Calculations on triclinic Br2I4InRb2Sc (space group P-1) with HSE06 yield a calculated Eg of 2.9 eV.
Calculations on cubic Ru3Si (space group Fm-3m) (same cell size and shape as Fe3Si) with LDA yield a calculated Eg of 0.0 eV.
With HSE06+D3(BJ), we obtain for orthorhombic NbS8SnTa2 (space group Pmm2) a calculated Eg of 0.0 eV.
With r2SCAN, we obtain for BaCuSn (space group P4/nmm) (on the lattice of CaCuSn) a calculated Eg of 0.0 eV.
With LDA, we obtain for YNiAuZn (space group R3m) (+2.25% biaxial strain in the (0001) plane) a calculated Eg of 0.0 eV.
Calculations on trigonal ordered Sn0.25Si0.75 (space group P3m1) ((0001) plane strained biaxially by +1.5%, remaining dimensions unchanged) with HSE06 yield a calculated Eg of 0.5 eV.
With rev-vdW-DF2, we obtain for trigonal Hf2S2Se4Sn (space group P3m1) (+2% [11-20] uniaxial strain, lateral dimensions fixed) a calculated Eg of 0.3 eV.
With SCAN+rVV10, we obtain for BaRhO6I (space group P312) (+2.25% shear strain between [11-20] and [0001]) a calculated Eg of 1.9 eV.
With HISS, we obtain for Be4Zn4S5Se3 (space group R3m) a calculated Eg of 3.6 eV.
With HSE06, we obtain for ZnCdGa4O8 (space group F-43m) a calculated Eg of 3.7 eV.
Calculations on rhombohedral Al3As5BGa (space group R3m) with PBEsol yield a calculated Eg of 0.2 eV.
Calculations on tetragonal HfO4Sn (space group I-4m2) (under biaxial strain of -0.8% in the (110) plane) with HSE06 yield a calculated Eg of 4.9 eV.
With LDA, we obtain for Sn3SeS5 (space group P3m1) (+1.5% biaxial strain in the (0001) plane) a calculated Eg of 0.8 eV.
With HSEsol, we obtain for orthorhombic titanium trisulfide (TiS3) (space group Cmcm) (under biaxial strain of -1.5% in the (010) plane) a calculated Eg of 0.9 eV. In the lab, unstrained TiS3 (P21/m) shows a band gap of 0.9 eV (77 K, photocurrent spectroscopy).
With PBEsol, we obtain for rhombohedral CrPbRu2 (space group R-3m) (same cell size and shape as CrRu2Sn) a calculated Eg of 0.0 eV.
Calculations on tetragonal AlBGaInSb4 (space group I-4) with PBEsol yield a calculated Eg of 0.4 eV.
With v2-sregTM, we obtain for Cd2SSe (space group I41/amd) (at 2 GPa) a calculated Eg of 0.2 eV.
Calculations on orthorhombic CdGeO4Sn (space group Pmc2_1) with r2SCAN0 yield a calculated Eg of 2.2 eV.
With LDA, we obtain for NiIr2 (space group P-3m1) (on the lattice of RuIr2) a calculated Eg of 0.0 eV.
Calculations on orthorhombic InMo3 (space group Cmmm) with PBEsol yield a calculated Eg of 0.0 eV.
With HSE06, we obtain for trigonal Pb2Pt3SiTi3 (space group P3m1) (same cell size and shape as Ti3Pt3Ge2Si) a calculated Eg of 1.3 eV.
Calculations on rhombohedral ordered Cd0.5Zn0.5Se0.25Te0.75 (space group R3m) with PBEsol0+SOC yield a calculated Eg of 1.3 eV.
With HSE06, we obtain for trigonal CGeSi (space group P3m1) (uniaxially strained by -2% along [0001]) a calculated Eg of 0.0 eV.
With GLLB-SC, we obtain for tetragonal ordered Sc0.5Al0.5N (space group P-4m2) (under biaxial strain of -1% in the (110) plane) a calculated Eg of 4.3 eV.
Calculations on triclinic Ag4O3S3 (space group P1) (under biaxial strain of -1% in the (100) plane) with r2SCANh (remark: doubtful) yield a calculated Eg of 0.8 eV.
With r2SCAN, we obtain for orthorhombic Al2As4In3N (space group Imm2) (same cell size and shape as In3Al2NP4) a calculated Eg of 0.0 eV.
With B3PW91, we obtain for hexagonal AsBGaN (space group P-6m2) (under biaxial strain of -0.5% in the (0001) plane) a calculated Eg of 0.9 eV.
With r2SCAN+SOC, we obtain for monoclinic PbS4Sn2Zn (space group Cm) (under biaxial strain of +1.5% in the (100) plane) a calculated Eg of 1.4 eV.
With HSE06, we obtain for Au2AsPO8 (space group C2) (+2.4% uniaxial strain along [010]) a calculated Eg of 3.6 eV.
With LDA, we obtain for rhombohedral ordered Cd0.5Zn0.5Se0.5Te0.5 (space group R3m) (under biaxial strain of +0.8% in the (10-10) plane) a calculated Eg of 0.6 eV.
Calculations on tetragonal ordered Ge0.75Si0.25 (space group P-4m2) (at a pressure of 2 GPa) with M06-SX yield a calculated Eg of 1.0 eV.
With HSE06, we obtain for cubic KNa2P (space group Fm-3m) a calculated Eg of 1.7 eV.